DFT (r2SCAN) gives YZnAsO (space group P4/nmm) a volume of 17 Å³/atom.
r2SCAN+rVV10 gives HfZr (space group Pmma) a volume of 23 Å³/atom.
r2SCAN+rVV10 gives Ga₃Al₂Ge₃Te₄ (space group Pmn2₁) a volume of 28 Å³/atom.
DFT (r2SCAN) gives HoNiGa4 (space group Cmcm) a volume of 17 Å³/atom. When HoNiGa4 (Cmcm) is measured, the volume is 16.76 Å³/atom (diffraction).
r2SCAN+rVV10 predicts that Ruddlesden-Popper Rb₃Cd₂Cl₇ has a volume of 29 Å³/atom.
DFT (r2SCAN) gives Ca₂ZrS₄ (space group Cmmm) a volume of 25 Å³/atom.
r2SCAN+rVV10 predicts that WTc₂As (space group Fm-3m) has a volume of 15 Å³/atom.
DFT (r2SCAN) predicts that Zr₆Au₂O (space group I4/mmm) has a volume of 19 Å³/atom.
DFT (r2SCAN) predicts that K₂VO₂(PO₄) (space group P2₁2₁2) has a volume of 16 Å³/atom. Experimentally, K2VO2(PO4) (P21/c) has a volume of 16.20 Å³/atom (296 K, diffraction).
hybrid DFT (HSE06) gives ZnSnF₆ (space group Pn-3) a volume of 15 Å³/atom. As measured, ZnSnF6 (R-3) has a volume of 13.55 Å³/atom (diffraction).
DFT (r2SCAN) predicts that LiOH (space group P4/nmm) has a volume of 9 Å³/atom. Experiment gives it a volume of 9.08 Å³/atom (diffraction).
r2SCAN+rVV10 predicts that La₄Sn₃Sb₈ (space group C2/m) has a volume of 30 Å³/atom.
r2SCAN+rVV10 predicts that YbPdSb (space group F-43m) has a volume of 23 Å³/atom. When YbPdSb (F-43m) is measured, the volume is 22.58 Å³/atom (diffraction).
HSE06+D3 gives LiGaSe2 (space group I-42d) a volume of 22 Å³/atom. As measured, LiGaSe2 (Pna21) has a volume of 22.98 Å³/atom (diffraction).
DFT (r2SCAN) predicts that GaO(OH) (space group R3m) has a volume of 9 Å³/atom. As measured, GaO(OH) (Pnma) has a volume of 8.22 Å³/atom (293 K, diffraction).
DFT (r2SCAN) gives Ti2Nb3Ge3 (space group P63/mcm) (no spin) a volume of 16 Å³/atom.
DFT (r2SCAN) predicts that SrBiAsO₆ (space group P312) has a volume of 14 Å³/atom.
r2SCAN+rVV10 gives SrLa₂Rh₃Si₃ (space group Pmmn) a volume of 21 Å³/atom.
DFT (r2SCAN) gives YCo₂B₂C (space group I4/mmm) a volume of 11 Å³/atom.
r2SCAN+rVV10 predicts that Sc₂CBr₂ (space group R-3m) has a volume of 20 Å³/atom.
DFT (r2SCAN) gives EuCu5 (space group P6/mmm) a volume of 15 Å³/atom.
DFT (r2SCAN) predicts that Sm₂SeF₄ (space group R-3m) has a volume of 15 Å³/atom.
DFT (r2SCAN) gives CaHf₂Pd₂ (space group I4/mmm) a volume of 20 Å³/atom.
r2SCAN+rVV10 gives Zn₂In₂S₅ (space group R3m) a volume of 22 Å³/atom. As measured, it has a volume of 22.00 Å³/atom (diffraction).
DFT (PBEsol) gives B1 MgO a volume of 9 Å³/atom. As measured, it has a volume of 9.35 Å³/atom (300 K, diffraction).
DFT (PBEsol) predicts that PuPd2 (space group I4/mmm) has a volume of 19 Å³/atom.
DFT (r2SCAN) gives Ca₂MgZn₂ (space group P4/mbm) a volume of 25 Å³/atom.
r2SCAN+rVV10 gives Tl₃CdCl₅ (space group I4/mcm) a volume of 28 Å³/atom.
r2SCAN+rVV10 gives B2 TiZn (space group Pm-3m) a volume of 15 Å³/atom.
rev-vdW-DF2 gives Cu₂HfBr₆ (space group C2/m) a volume of 28 Å³/atom.
DFT (r2SCAN) gives Gd₃Sc₃Pd₂Pt (space group P-62m) a volume of 23 Å³/atom.
DFT (r2SCAN) predicts that MgBi₂ (space group Cmce) (spin-paired calculation) has a volume of 32 Å³/atom.